Relaxed structures from a DFT study of Pd on Sb's site in Sb2Se3 (Pnma)

They can include metastable forms and reference structures, such as a clean host or a free molecule. Learned potentials proposed many of the starting structures, and made any amorphous part.

A periodic cell (PdSb23Se36, charge -2, atomic moments summing to 0.7 μB), relaxed in r2SCAN+rVV10 with forces of up to 0.11 eV/Å left:
60
Lattice="0 0 -11.609 0 -11.9659 0 -12.0115 0 0" pbc="T T T"
Sb -4.618 -9.11 -11.165
Sb -4.189 -1.051 -11.17
Sb -4.284 -5.008 -11.067
Se -10.486 -8.997 -10.955
Se -10.52 -5.026 -10.941
Se -10.471 -1.059 -10.935
Se -6.626 -0.716 -10.346
Se -6.625 -4.941 -9.971
Se -6.866 -8.914 -9.843
Sb -11.66 -11 -9.624
Sb -11.715 -7.022 -9.604
Sb -11.738 -3.019 -9.61
Se -3.492 -10.968 -9.352
Se -3.476 -7.012 -9.361
Se -3.484 -2.902 -9.306
Se -9.526 -6.998 -8.054
Se -9.551 -3.007 -8.063
Se -9.489 -10.994 -8.035
Sb -5.643 -6.93 -7.816
Sb -5.602 -10.926 -7.706
Sb -5.684 -2.898 -7.656
Se -0.629 -8.988 -7.263
Se -0.634 -4.998 -7.283
Se -0.631 -0.989 -7.263
Se -4.429 -8.925 -6.419
Se -4.468 -4.888 -6.426
Se -4.448 -0.948 -6.302
Sb -10.236 -8.999 -6.234
Sb -10.226 -5.002 -6.232
Sb -10.252 -1.037 -6.226
Sb -1.718 -6.975 -5.354
Sb -1.732 -2.988 -5.365
Sb -1.729 -10.954 -5.318
Se -7.623 -3.116 -5.27
Se -7.618 -7.064 -5.154
Se -7.532 -10.916 -5.078
Se -11.338 -10.973 -4.29
Se -11.344 -6.984 -4.31
Se -11.351 -2.999 -4.312
Sb -6.505 -5.034 -3.888
Sb -6.295 -9.024 -3.682
Sb -6.44 -0.951 -3.611
Se -2.443 -8.951 -3.526
Se -2.495 -4.979 -3.547
Se -2.426 -1.016 -3.534
Se -8.597 -4.977 -2.217
Se -8.634 -0.963 -2.178
Se -5.089 -11.119 -1.993
Sb -0.331 -4.981 -1.966
Sb -0.249 -0.973 -1.967
Se -8.269 -9.151 -1.898
Sb -0.274 -8.935 -1.936
Se -5.38 -2.985 -1.472
Se -5.39 -6.906 -1.368
Se -1.459 -10.936 -0.612
Se -1.556 -6.954 -0.629
Se -1.513 -2.951 -0.645
Sb -7.771 -2.762 -0.452
Sb -7.805 -6.911 -0.401
Pd -6.837 -10.584 -0.265

A periodic cell (PdSb23Se36, charge -1), relaxed in r2SCAN+rVV10 with forces of up to 0.14 eV/Å left:
60
Lattice="0 0 -11.609 0 -11.9659 0 -12.0115 0 0" pbc="T T T"
Sb -4.198 -0.824 -11.374
Sb -4.142 -8.892 -11.176
Sb -4.281 -4.844 -11.081
Se -10.403 -9.068 -10.951
Se -10.477 -5.057 -10.941
Se -10.507 -1.115 -10.886
Se -6.741 -0.728 -10.722
Se -6.681 -4.958 -10.079
Se -6.484 -8.9 -10.009
Sb -11.643 -7.092 -9.65
Sb -11.673 -11.038 -9.596
Sb -11.751 -3.08 -9.614
Se -3.419 -11.042 -9.411
Se -3.599 -2.819 -9.364
Se -3.386 -6.758 -9.288
Se -9.513 -11.026 -8.025
Se -9.512 -7.026 -8.016
Sb -5.655 -6.979 -7.983
Se -9.577 -3.057 -8.017
Sb -5.58 -11.003 -7.8
Sb -5.67 -2.898 -7.66
Se -0.677 -1.032 -7.264
Se -0.66 -9.018 -7.247
Se -0.668 -5.041 -7.217
Se -4.447 -8.993 -6.551
Se -4.536 -4.82 -6.372
Se -4.471 -0.938 -6.3
Sb -10.262 -9.044 -6.228
Sb -10.282 -5.042 -6.2
Sb -10.305 -1.071 -6.223
Sb -1.76 -11.004 -5.322
Sb -1.754 -7.015 -5.345
Sb -1.791 -3.047 -5.335
Se -7.565 -10.961 -5.248
Se -7.573 -7.062 -5.19
Se -7.603 -2.971 -5.091
Se -11.384 -11.024 -4.267
Se -11.392 -7.023 -4.29
Se -11.4 -3.025 -4.278
Sb -6.326 -8.992 -3.927
Sb -6.419 -5.007 -3.78
Sb -6.686 -0.937 -3.587
Se -2.465 -8.999 -3.511
Se -2.516 -5.023 -3.516
Se -2.529 -1.027 -3.504
Se -8.333 -9.292 -2.204
Se -8.587 -5.136 -2.238
Se -8.901 -1.02 -2.135
Sb -0.28 -8.97 -1.971
Sb -0.328 -4.991 -1.961
Sb -0.335 -1.028 -2.006
Se -5.474 -3.028 -1.612
Se -5.294 -6.979 -1.476
Se -5.05 -10.702 -1.41
Pd -7.382 -11.282 -1.055
Se -1.436 -10.954 -0.6
Se -1.501 -6.986 -0.606
Se -1.541 -3.015 -0.611
Sb -7.667 -7.181 -0.45
Sb -7.821 -3.055 -0.453

A periodic cell (PdSb23Se36, charge -2, atomic moments summing to 0.7 μB), relaxed in r2SCAN+rVV10:
60
Lattice="0 0 -11.609 0 -11.9659 0 -12.0115 0 0" pbc="T T T"
Sb -4.342 -9.051 -11.458
Sb -4.332 -0.876 -11.446
Sb -4.259 -4.959 -11.007
Se -10.424 -9.006 -10.926
Se -10.515 -5.037 -10.935
Se -10.454 -1.089 -10.92
Se -6.733 -9.152 -10.381
Se -6.729 -0.769 -10.393
Se -6.646 -4.977 -10.013
Sb -11.635 -11.016 -9.634
Sb -11.715 -7.042 -9.614
Sb -11.734 -3.042 -9.611
Se -3.475 -10.947 -9.508
Se -3.472 -6.99 -9.36
Se -3.5 -2.918 -9.361
Se -9.483 -10.996 -8.022
Se -9.519 -7.011 -8.046
Se -9.535 -3.021 -8.049
Sb -5.549 -10.926 -7.849
Sb -5.615 -6.983 -7.82
Sb -5.647 -2.915 -7.811
Se -0.637 -9.008 -7.256
Se -0.637 -5.005 -7.267
Se -0.647 -0.993 -7.264
Se -4.416 -8.957 -6.422
Se -4.577 -4.928 -6.418
Se -4.438 -0.936 -6.423
Sb -10.242 -8.998 -6.227
Sb -10.255 -5.03 -6.232
Sb -10.257 -1.055 -6.237
Sb -1.747 -7 -5.361
Sb -1.752 -2.985 -5.356
Sb -1.736 -10.973 -5.318
Se -7.58 -7.049 -5.162
Se -7.549 -10.963 -5.143
Se -7.611 -2.92 -5.142
Se -11.352 -10.984 -4.271
Se -11.361 -6.982 -4.31
Se -11.368 -3.025 -4.318
Sb -6.53 -4.988 -3.808
Sb -6.438 -9.02 -3.687
Sb -6.461 -0.957 -3.685
Se -2.448 -8.95 -3.526
Se -2.516 -4.991 -3.547
Se -2.449 -1.03 -3.525
Se -8.646 -4.974 -2.245
Se -8.528 -9.122 -2.069
Sb -0.237 -8.937 -1.996
Sb -0.353 -4.973 -1.959
Sb -0.236 -1.01 -1.987
Se -8.53 -0.816 -2.037
Se -4.906 -10.937 -1.768
Se -5.43 -6.932 -1.531
Se -5.438 -2.997 -1.52
Se -1.361 -10.953 -0.61
Se -1.521 -6.975 -0.628
Se -1.528 -2.958 -0.625
Pd -7.705 -10.943 -0.415
Sb -7.797 -7.058 -0.437
Sb -7.796 -2.882 -0.408

A periodic cell (PdSb47Se72, charge -1), relaxed in r2SCAN+rVV10:
120
Lattice="0 11.9659 11.609 0 11.9659 -11.609 -12.0115 0 11.609" pbc="T T T"
Se -0.632 10.979 -7.296
Se -0.634 14.951 -7.293
Sb -1.734 8.98 -5.367
Sb -1.728 12.966 -5.344
Sb -6.384 10.974 -3.807
Se -2.531 6.984 -3.56
Se -2.52 10.973 -3.542
Se -2.52 14.954 -3.541
Se -8.54 10.985 -2.234
Sb -0.291 3.014 -2.004
Sb -0.365 6.985 -1.982
Sb -0.348 10.969 -1.972
Sb -0.345 14.954 -1.973
Sb -0.372 18.938 -1.982
Se -5.391 8.976 -1.498
Se -5.371 12.976 -1.475
Se -5.389 16.975 -1.499
Se -1.529 4.981 -0.636
Se -1.55 8.977 -0.624
Se -1.526 12.964 -0.616
Se -1.553 16.947 -0.626
Se -1.535 20.947 -0.635
Sb -7.762 8.936 -0.45
Sb -7.753 12.976 -0.426
Sb -4.284 10.965 0.442
Sb -4.283 14.993 0.444
Sb -4.27 6.936 0.492
Sb -4.274 19.023 0.491
Se -10.451 10.957 0.64
Se -6.659 6.948 1.519
Se -6.651 10.967 1.516
Se -6.65 14.984 1.517
Sb -11.637 12.968 1.965
Se -3.54 4.92 2.185
Se -3.481 12.976 2.24
Se -3.549 21.039 2.187
Se -3.502 8.959 2.263
Se -3.5 16.992 2.265
Se -9.474 8.986 3.547
Se -9.46 12.966 3.554
Se -9.476 16.945 3.551
Sb -5.63 4.979 3.795
Sb -5.672 8.995 3.817
Sb -5.63 12.978 3.838
Sb -5.668 16.962 3.818
Sb -5.645 20.979 3.801
Se -0.63 6.952 4.312
Se -0.635 10.975 4.312
Se -0.634 14.954 4.314
Se -0.626 18.974 4.31
Se -4.436 2.968 5.152
Se -4.523 6.951 5.17
Se -4.459 10.965 5.18
Se -4.459 14.985 5.183
Se -4.524 19.009 5.165
Se -4.443 22.98 5.154
Sb -10.252 6.996 5.359
Sb -10.255 10.975 5.359
Sb -10.257 14.953 5.36
Sb -10.256 18.933 5.364
Sb -1.736 4.982 6.243
Sb -1.733 8.979 6.245
Sb -1.734 12.967 6.246
Sb -1.728 16.948 6.251
Se -7.538 1.008 6.427
Se -7.559 4.966 6.416
Se -7.561 20.979 6.414
Se -7.586 9.038 6.504
Se -7.523 12.972 6.452
Se -7.59 16.907 6.508
Se -11.351 5.011 7.286
Se -11.365 8.982 7.297
Se -11.356 12.964 7.318
Se -11.366 16.948 7.3
Sb -6.378 3 7.798
Sb -6.439 6.992 7.797
Sb -6.443 18.943 7.803
Sb -6.37 11.033 7.894
Sb -6.366 14.904 7.902
Se -2.536 6.982 8.048
Se -2.479 10.944 8.044
Se -2.478 14.988 8.046
Se -8.534 2.999 9.372
Se -8.585 6.991 9.352
Se -8.591 18.955 9.355
Sb -0.298 10.944 9.607
Se -8.465 11.219 9.553
Se -8.47 14.719 9.551
Se -4.839 12.975 9.759
Se -5.419 8.97 10.073
Se -5.423 16.978 10.067
Se -1.392 12.966 10.998
Pd -7.621 12.972 11.137
Sb -7.763 5.044 11.157
Sb -7.789 9.103 11.19
Sb -7.792 16.834 11.186
Sb -4.3 11.092 11.735
Sb -4.3 14.852 11.716
Se -10.447 3.009 12.247
Se -10.489 6.987 12.245
Se -10.493 18.946 12.244
Se -10.472 10.95 12.257
Se -10.472 14.98 12.254
Se -6.752 11.236 12.732
Se -6.745 14.71 12.728
Se -6.661 7.029 13.131
Sb -11.658 4.993 13.604
Sb -11.687 8.98 13.591
Sb -11.632 12.967 13.606
Sb -11.683 16.954 13.592
Sb -11.662 20.943 13.61
Se -3.52 12.978 13.691
Se -9.502 8.97 15.153
Se -9.462 12.963 15.164
Se -9.499 16.956 15.152
Sb -5.584 12.976 15.378
Sb -10.254 10.958 16.963
Sb -10.251 14.964 16.962
Se -11.358 8.957 18.895
Se -11.364 12.964 18.913

A periodic cell (PdSb47Se72, charge +1), relaxed in r2SCAN+rVV10:
120
Lattice="0 11.9659 11.609 0 11.9659 -11.609 -12.0115 0 11.609" pbc="T T T"
Se -0.631 10.967 -7.311
Se -0.634 14.96 -7.307
Sb -1.732 8.978 -5.358
Sb -1.715 12.964 -5.356
Sb -6.365 10.966 -3.793
Se -2.539 6.988 -3.557
Se -2.514 10.972 -3.549
Se -2.518 14.95 -3.549
Se -8.538 10.967 -2.242
Sb -0.329 3.002 -1.995
Sb -0.364 6.99 -1.987
Sb -0.346 10.973 -1.979
Sb -0.347 14.95 -1.986
Sb -0.372 18.931 -1.988
Se -5.378 8.957 -1.487
Se -5.37 12.967 -1.481
Se -5.381 16.977 -1.487
Se -1.527 4.988 -0.626
Se -1.536 8.985 -0.62
Se -1.524 12.962 -0.621
Se -1.536 16.936 -0.622
Se -1.532 20.94 -0.625
Sb -7.763 8.946 -0.44
Sb -7.756 12.964 -0.437
Sb -4.278 6.963 0.432
Sb -4.264 10.97 0.447
Sb -4.266 14.976 0.445
Sb -4.279 18.981 0.437
Se -10.466 10.963 0.631
Se -6.652 6.944 1.503
Se -6.644 10.962 1.508
Se -6.647 14.97 1.506
Sb -11.641 12.965 1.989
Se -3.558 4.912 2.218
Se -3.475 12.971 2.245
Se -3.563 21.022 2.224
Se -3.493 8.957 2.253
Se -3.49 16.975 2.256
Se -9.473 8.967 3.548
Se -9.461 12.965 3.546
Se -9.475 16.96 3.554
Sb -5.671 8.976 3.771
Sb -5.653 12.968 3.808
Sb -5.669 16.962 3.77
Sb -5.685 4.964 3.856
Sb -5.696 20.972 3.866
Se -0.64 6.98 4.309
Se -0.638 10.969 4.313
Se -0.639 14.959 4.313
Se -0.637 18.943 4.304
Se -4.514 6.938 5.143
Se -4.517 18.996 5.144
Se -4.448 2.977 5.187
Se -4.467 10.949 5.155
Se -4.467 14.982 5.156
Se -4.451 22.955 5.187
Sb -10.259 10.966 5.348
Sb -10.267 6.978 5.355
Sb -10.265 14.957 5.353
Sb -10.27 18.95 5.359
Sb -1.739 8.974 6.243
Sb -1.731 12.967 6.24
Sb -1.736 16.954 6.244
Sb -1.737 4.983 6.252
Se -7.528 1.001 6.443
Se -7.545 4.986 6.438
Se -7.491 12.963 6.424
Se -7.541 20.944 6.434
Se -7.58 9.045 6.519
Se -7.583 16.881 6.526
Se -11.372 4.994 7.302
Se -11.359 8.974 7.293
Se -11.347 12.962 7.308
Se -11.364 16.953 7.3
Sb -6.361 2.997 7.814
Sb -6.391 6.993 7.823
Sb -6.265 10.994 7.762
Sb -6.261 14.929 7.763
Sb -6.389 18.927 7.824
Se -2.545 6.975 8.052
Se -2.515 10.971 8.059
Se -2.513 14.959 8.06
Se -8.535 2.997 9.367
Se -8.554 7 9.36
Se -8.552 18.932 9.36
Se -8.333 11.226 9.539
Se -8.329 14.699 9.538
Sb -0.335 10.956 9.615
Se -5.357 8.973 10.109
Se -5.269 12.962 10.073
Se -5.361 16.956 10.1
Se -1.498 12.965 10.976
Pd -7.45 12.963 11.14
Sb -7.766 5.016 11.17
Sb -7.741 9.051 11.179
Sb -7.743 16.876 11.176
Sb -4.182 10.994 11.947
Sb -4.18 14.937 11.937
Se -10.463 2.999 12.238
Se -10.47 6.994 12.233
Se -10.443 10.977 12.235
Se -10.439 14.945 12.23
Se -10.471 18.938 12.229
Se -6.689 11.2 12.809
Se -6.686 14.731 12.802
Se -6.656 7.018 13.116
Sb -11.643 4.996 13.589
Sb -11.643 8.993 13.586
Sb -11.631 12.965 13.593
Sb -11.633 16.936 13.584
Sb -11.649 20.934 13.591
Se -3.495 12.97 13.806
Se -9.478 8.982 15.162
Se -9.47 12.962 15.176
Se -9.471 16.942 15.161
Sb -5.624 12.968 15.47
Sb -10.265 10.968 16.975
Sb -10.266 14.955 16.975
Se -11.377 8.97 18.912
Se -11.368 12.964 18.917

A periodic cell (PdSb47Se72, charge -3), relaxed in r2SCAN+rVV10:
120
Lattice="0 11.9659 11.609 0 11.9659 -11.609 -12.0115 0 11.609" pbc="T T T"
Se -0.658 10.995 -7.301
Se -0.658 14.969 -7.296
Sb -1.759 8.982 -5.399
Sb -1.774 12.981 -5.361
Sb -6.385 10.993 -3.806
Se -2.521 7.006 -3.551
Se -2.535 10.982 -3.557
Se -2.534 14.976 -3.554
Se -8.539 10.999 -2.221
Sb -0.3 3.034 -2.017
Sb -0.342 7.004 -1.988
Sb -0.368 10.985 -1.981
Sb -0.36 14.971 -1.979
Sb -0.345 18.956 -1.983
Se -5.361 9.009 -1.483
Se -5.376 12.999 -1.479
Se -5.358 16.989 -1.475
Se -1.523 5.013 -0.646
Se -1.541 8.991 -0.626
Se -1.542 12.979 -0.621
Se -1.54 16.966 -0.626
Se -1.53 20.955 -0.646
Sb -7.733 8.97 -0.45
Sb -7.733 13 -0.386
Sb -4.275 10.994 0.473
Sb -4.291 15.019 0.45
Sb -4.239 7.018 0.55
Se -10.469 10.971 0.648
Sb -4.24 18.998 0.555
Se -6.633 7.029 1.55
Se -6.658 11.014 1.502
Se -6.658 14.988 1.511
Sb -11.667 12.987 1.954
Se -3.399 5.116 2.327
Se -3.482 9.031 2.29
Se -3.46 12.997 2.257
Se -3.49 16.975 2.279
Se -3.416 20.911 2.319
Se -9.508 9 3.545
Se -9.502 12.983 3.548
Se -9.5 16.971 3.554
Sb -5.635 4.982 3.695
Sb -5.635 21.025 3.713
Sb -5.68 9.018 3.944
Sb -5.6 13.002 3.864
Sb -5.683 16.991 3.929
Se -0.64 6.984 4.325
Se -0.636 10.989 4.329
Se -0.637 14.976 4.325
Se -0.64 18.98 4.312
Se -4.476 3.026 5.159
Se -4.489 7.039 5.222
Se -4.456 11.021 5.241
Se -4.459 14.987 5.23
Se -4.507 18.977 5.223
Se -4.474 22.962 5.175
Sb -10.244 7.042 5.37
Sb -10.282 11.001 5.367
Sb -10.279 14.959 5.368
Sb -10.246 18.93 5.381
Sb -1.755 5.006 6.22
Se -7.602 8.892 6.336
Sb -1.747 8.977 6.254
Sb -1.75 12.978 6.266
Sb -1.744 16.979 6.255
Se -7.558 1.028 6.443
Se -7.574 4.978 6.426
Se -7.623 12.996 6.37
Se -7.581 17.065 6.359
Se -7.57 20.996 6.444
Se -11.364 5.02 7.306
Se -11.388 9.008 7.285
Se -11.384 12.98 7.293
Se -11.384 16.956 7.294
Sb -6.411 7.019 7.712
Sb -6.404 18.953 7.74
Sb -6.387 3.021 7.798
Sb -6.582 11.111 8.009
Sb -6.586 14.853 8.008
Se -2.519 6.994 8.059
Se -2.497 10.974 8.065
Se -2.497 14.995 8.061
Se -8.541 3.03 9.382
Se -8.533 7.056 9.391
Se -8.772 10.932 9.409
Se -8.752 15.044 9.443
Se -8.538 18.939 9.397
Sb -0.3 10.959 9.595
Pd -7.193 12.956 9.867
Se -5.409 9.074 10.112
Se -4.797 13.02 10.093
Se -5.398 16.925 10.124
Se -1.409 12.984 10.987
Sb -7.746 5.074 11.139
Sb -7.765 9.147 11.218
Sb -7.768 16.87 11.199
Sb -4.254 11.051 11.941
Sb -4.236 14.961 11.968
Se -10.465 3.033 12.257
Se -10.49 7.012 12.259
Se -10.492 10.981 12.269
Se -10.493 14.981 12.267
Se -10.497 18.958 12.256
Se -6.64 7.018 13.149
Se -6.582 11.06 13.086
Se -6.557 14.957 13.131
Sb -11.677 5.021 13.608
Sb -11.686 9.011 13.61
Sb -11.666 12.985 13.619
Sb -11.686 16.96 13.608
Sb -11.689 20.951 13.607
Se -3.415 12.992 13.84
Se -9.495 8.99 15.167
Se -9.484 12.977 15.176
Se -9.497 16.973 15.163
Sb -5.59 12.998 15.342
Sb -10.255 10.973 16.977
Sb -10.255 14.987 16.971
Se -11.367 8.98 18.92
Se -11.37 12.981 18.927

A periodic cell (PdSb47Se72, charge -2, atomic moments summing to 0.7 μB), relaxed in r2SCAN+rVV10:
120
Lattice="0 11.9659 11.609 0 11.9659 -11.609 -12.0115 0 11.609" pbc="T T T"
Se -0.635 10.983 -7.313
Se -0.655 14.969 -7.304
Sb -1.746 8.967 -5.402
Sb -1.755 12.979 -5.372
Sb -6.375 10.973 -3.792
Se -2.52 6.994 -3.566
Se -2.537 10.972 -3.57
Se -2.517 14.958 -3.552
Se -8.53 10.976 -2.217
Sb -0.29 3.03 -2.019
Sb -0.342 7.005 -1.994
Sb -0.384 10.979 -1.994
Sb -0.332 14.956 -1.99
Sb -0.329 18.948 -1.992
Se -5.365 8.982 -1.496
Se -5.368 12.989 -1.486
Se -5.367 16.974 -1.511
Se -1.504 5.009 -0.642
Se -1.544 8.981 -0.625
Se -1.529 12.978 -0.622
Se -1.517 16.951 -0.637
Se -1.508 20.945 -0.646
Sb -7.723 8.92 -0.428
Sb -7.733 12.961 -0.406
Sb -4.299 15.03 0.388
Sb -4.253 11.009 0.501
Sb -4.275 19.056 0.455
Sb -4.213 7.031 0.567
Se -10.455 10.972 0.642
Se -6.651 11.005 1.5
Se -6.642 14.997 1.497
Se -6.613 7.017 1.565
Sb -11.649 12.981 1.956
Se -3.461 13.007 2.245
Se -3.489 17.029 2.212
Se -3.505 21.013 2.207
Se -3.367 5.132 2.345
Se -3.466 9.058 2.318
Se -9.488 8.993 3.544
Se -9.479 12.984 3.543
Se -9.479 16.972 3.56
Sb -5.624 4.975 3.687
Sb -5.608 12.999 3.834
Sb -5.652 17.008 3.774
Sb -5.631 21.003 3.759
Sb -5.655 9.034 3.959
Se -0.641 6.978 4.342
Se -0.63 10.987 4.316
Se -0.621 14.965 4.32
Se -0.62 18.972 4.295
Se -4.466 2.961 5.124
Se -4.483 7.053 5.241
Se -4.452 15.032 5.151
Se -4.517 19.014 5.158
Se -4.443 22.938 5.184
Se -4.475 11.058 5.271
Sb -10.238 7.02 5.361
Sb -10.266 10.988 5.354
Sb -10.271 14.952 5.359
Sb -10.262 18.956 5.376
Sb -1.745 4.991 6.227
Sb -1.723 16.96 6.235
Sb -1.758 8.973 6.261
Sb -1.734 12.96 6.255
Se -7.54 0.992 6.421
Se -7.548 4.959 6.38
Se -7.557 8.97 6.392
Se -7.605 13.077 6.401
Se -7.567 16.986 6.449
Se -7.552 20.956 6.458
Se -11.352 5.016 7.29
Se -11.373 8.999 7.27
Se -11.375 12.966 7.292
Se -11.378 16.951 7.296
Sb -6.392 7.014 7.709
Sb -6.382 3.006 7.763
Sb -6.397 15.01 7.78
Sb -6.391 18.969 7.843
Se -2.479 14.995 8.045
Se -2.509 6.987 8.064
Se -2.502 10.979 8.076
Sb -6.652 11.155 8.05
Se -8.559 6.986 9.323
Se -8.533 3 9.35
Se -8.887 10.893 9.373
Se -8.521 18.893 9.416
Se -8.389 14.752 9.498
Sb -0.295 10.96 9.588
Se -5.433 9.031 10.009
Se -4.914 13.171 10.093
Se -5.311 16.967 10.155
Pd -7.291 12.59 10.38
Se -1.407 12.988 10.98
Sb -7.768 5.041 11.092
Sb -7.789 9.073 11.154
Sb -7.674 16.748 11.22
Sb -4.246 11.111 11.817
Sb -4.176 14.98 11.997
Se -10.445 3.027 12.247
Se -10.476 7.012 12.243
Se -10.435 14.968 12.231
Se -10.461 18.951 12.246
Se -10.479 10.96 12.274
Se -6.696 11.223 12.709
Se -6.656 7.045 13.093
Se -6.508 14.989 13.172
Sb -11.644 5.014 13.592
Sb -11.69 9.001 13.6
Sb -11.628 12.983 13.602
Sb -11.64 16.942 13.573
Sb -11.665 20.94 13.596
Se -3.433 12.92 13.797
Se -9.467 16.962 15.148
Se -9.503 8.982 15.168
Se -9.463 12.973 15.169
Sb -5.587 12.947 15.363
Sb -10.254 10.977 16.971
Sb -10.234 14.988 16.961
Se -11.368 8.98 18.915
Se -11.358 12.98 18.92

A periodic cell (PdSb47Se72, atomic moments summing to 0.7 μB), relaxed in r2SCAN+rVV10:
120
Lattice="0 11.9659 11.609 0 11.9659 -11.609 -12.0115 0 11.609" pbc="T T T"
Se -0.619 10.979 -7.31
Se -0.623 14.964 -7.305
Sb -1.722 8.986 -5.367
Sb -1.71 12.971 -5.354
Sb -6.359 10.98 -3.805
Se -2.523 6.992 -3.566
Se -2.503 10.982 -3.549
Se -2.507 14.955 -3.546
Se -8.526 10.988 -2.244
Sb -0.308 3.014 -2.007
Sb -0.352 6.994 -1.993
Sb -0.332 10.977 -1.979
Sb -0.331 14.957 -1.982
Sb -0.358 18.94 -1.992
Se -5.373 8.971 -1.498
Se -5.359 12.982 -1.485
Se -5.374 16.993 -1.502
Se -1.516 4.995 -0.637
Se -1.529 8.988 -0.628
Se -1.51 12.969 -0.622
Se -1.53 16.947 -0.629
Se -1.519 20.946 -0.634
Sb -7.752 8.948 -0.45
Sb -7.743 12.979 -0.439
Sb -4.26 10.983 0.439
Sb -4.263 14.992 0.437
Sb -4.259 6.96 0.453
Sb -4.262 19.014 0.453
Se -10.452 10.969 0.631
Se -6.64 6.959 1.505
Se -6.633 10.974 1.507
Se -6.635 14.99 1.507
Sb -11.628 12.976 1.98
Se -3.534 4.929 2.205
Se -3.482 8.973 2.248
Se -3.463 12.986 2.235
Se -3.538 21.037 2.206
Se -3.479 16.992 2.251
Se -9.463 8.979 3.542
Se -9.445 12.973 3.541
Se -9.465 16.961 3.547
Sb -5.65 4.985 3.828
Sb -5.656 8.996 3.778
Sb -5.631 12.985 3.814
Sb -5.655 16.975 3.773
Sb -5.658 20.988 3.83
Se -0.629 6.977 4.316
Se -0.628 10.979 4.31
Se -0.625 14.962 4.31
Se -0.624 18.96 4.308
Se -4.507 19.014 5.146
Se -4.43 2.985 5.169
Se -4.506 6.957 5.153
Se -4.448 10.969 5.153
Se -4.448 14.996 5.151
Se -4.432 22.978 5.17
Sb -10.245 10.977 5.348
Sb -10.25 6.991 5.351
Sb -10.248 14.961 5.351
Sb -10.252 18.949 5.357
Sb -1.729 4.988 6.245
Sb -1.733 8.984 6.241
Sb -1.722 12.973 6.24
Sb -1.724 16.954 6.241
Se -7.518 1.016 6.431
Se -7.539 4.987 6.424
Se -7.492 12.98 6.425
Se -7.534 20.973 6.419
Se -7.571 9.051 6.501
Se -7.575 16.907 6.504
Se -11.355 5.005 7.29
Se -11.348 8.985 7.287
Se -11.338 12.97 7.306
Se -11.355 16.956 7.293
Sb -6.356 3.01 7.803
Sb -6.4 7.003 7.806
Sb -6.296 11.013 7.801
Sb -6.295 14.943 7.802
Sb -6.399 18.947 7.807
Se -2.531 6.984 8.048
Se -2.497 10.973 8.053
Se -2.495 14.974 8.052
Se -8.522 3.008 9.364
Se -8.549 7.01 9.351
Se -8.55 18.949 9.354
Se -8.371 11.237 9.53
Se -8.369 14.721 9.53
Sb -0.313 10.957 9.604
Se -5.091 12.982 9.965
Se -5.359 8.983 10.082
Se -5.364 16.978 10.079
Se -1.452 12.973 10.977
Pd -7.447 12.979 11.106
Sb -7.751 5.045 11.158
Sb -7.738 9.105 11.172
Sb -7.741 16.854 11.172
Sb -4.201 11.042 11.861
Sb -4.2 14.925 11.856
Se -10.449 3.013 12.238
Se -10.467 6.996 12.231
Se -10.441 10.969 12.238
Se -10.439 14.97 12.235
Se -10.467 18.948 12.231
Se -6.688 11.225 12.772
Se -6.684 14.738 12.77
Se -6.641 7.036 13.115
Sb -11.64 5.003 13.591
Sb -11.649 8.995 13.582
Sb -11.61 12.974 13.593
Sb -11.643 16.95 13.579
Sb -11.644 20.945 13.593
Se -3.483 12.986 13.761
Se -9.479 8.986 15.158
Se -9.447 12.971 15.165
Se -9.475 16.951 15.154
Sb -5.59 12.983 15.428
Sb -10.25 10.975 16.965
Sb -10.249 14.964 16.965
Se -11.363 8.974 18.9
Se -11.356 12.972 18.915

A periodic cell (PdSb23Se36, charge -1), relaxed in r2SCAN+rVV10:
60
Lattice="0 0 -11.609 0 -11.9659 0 -12.0115 0 0" pbc="T T T"
Sb -4.503 -9.182 -11.136
Sb -4.328 -5.086 -11.124
Sb -4.336 -1.037 -11.147
Se -10.363 -0.883 -11.059
Se -10.488 -8.909 -10.952
Se -10.466 -4.961 -10.949
Se -6.68 -5.057 -10.077
Se -6.748 -9.05 -9.881
Se -6.617 -1.077 -9.843
Sb -11.599 -10.916 -9.596
Sb -11.718 -6.936 -9.626
Sb -11.554 -2.941 -9.57
Se -3.478 -7.134 -9.44
Se -3.456 -11.055 -9.343
Se -3.444 -3.126 -9.343
Se -9.53 -6.896 -8.05
Se -9.474 -10.898 -8.025
Se -9.423 -2.893 -8.026
Sb -5.65 -7.137 -7.863
Sb -5.63 -11.032 -7.752
Sb -5.564 -3.122 -7.713
Se -0.605 -4.83 -7.351
Se -0.632 -8.902 -7.312
Se -0.634 -0.9 -7.28
Se -4.442 -9.017 -6.402
Se -4.447 -1.074 -6.379
Se -4.431 -5.082 -6.346
Sb -10.263 -8.85 -6.223
Sb -10.253 -4.892 -6.243
Sb -10.265 -0.875 -6.19
Sb -1.752 -10.835 -5.406
Sb -1.769 -2.858 -5.362
Sb -1.757 -6.861 -5.331
Se -7.58 -11.099 -5.198
Se -7.54 -7.134 -5.214
Se -7.523 -3.113 -5.152
Se -11.374 -10.872 -4.333
Se -11.352 -6.894 -4.345
Se -11.383 -2.899 -4.307
Sb -6.335 -5.132 -3.868
Sb -6.582 -9.104 -3.681
Sb -6.418 -1.08 -3.745
Se -2.488 -8.853 -3.559
Se -2.52 -0.886 -3.564
Se -2.475 -4.89 -3.536
Se -8.721 -1.131 -2.383
Se -8.578 -5.157 -2.312
Se -8.722 -9.087 -2.21
Sb -0.314 -8.852 -1.958
Sb -0.341 -0.855 -2.027
Sb -0.302 -4.838 -1.949
Se -5.4 -3.094 -1.554
Se -5.445 -7.136 -1.49
Se -5.922 -11.306 -1.144
Se -1.539 -10.841 -0.647
Se -1.517 -6.848 -0.632
Sb -7.808 -3.156 -0.602
Se -1.485 -2.847 -0.623
Sb -7.862 -7.21 -0.522
Pd -7.949 -0.324 -0.174
